r²SCAN run on ScPd2Sn2 (space group Pmmn) finished: net magnetization = 0.00 Bohr magnetons per atom
r2SCAN+rVV10 run on Pb3GeTe4 (space group Pm-3m) finished: net magnetization = 0.00 Bohr magnetons per atom
r2SCAN+rVV10 run on fluorite CdF2 (space group Fm-3m) finished: net magnetization = 0.00 Bohr magnetons per atom
r²SCAN run on Pu (space group I4/mmm) finished: net magnetization = 0.00 Bohr magnetons per atom
r²SCAN run on Zr3Ru5Si2 (space group P4/mbm) finished: net magnetization = 0.00 Bohr magnetons per atom
r²SCAN run on Ni3Ir2 (space group R-3m) finished: net magnetization = 0.72 Bohr magnetons per atom
r2SCAN+rVV10 run on Ag2HgGeSeS3 (space group P1) finished: net magnetization = 0.00 Bohr magnetons per atom
HSEsol run on K8Ag8Bi7GaCl40 (space group P-1) finished: net magnetization = 0.00 Bohr magnetons per atom
r²SCAN run on Ta2Pd9Ag (space group I4/mmm) finished: net magnetization = 0.00 Bohr magnetons per atom
r2SCAN+U+rVV10 run on rhombohedral CuFeO2 finished: net magnetization = 0.00 Bohr magnetons per atom; vs measured: saturation moment per atom 1.25 μB (delafossite, rhombohedral, powder, in a saturating field, 8 K, pulsed-field magnetization)
r2SCAN+rVV10 run on BaPt (space group R-3m) finished: net magnetization = 0.00 Bohr magnetons per atom
r²SCAN run on zircon-type TmVO4 (remark: 4f moments left out) finished: net magnetization = 0.00 Bohr magnetons per atom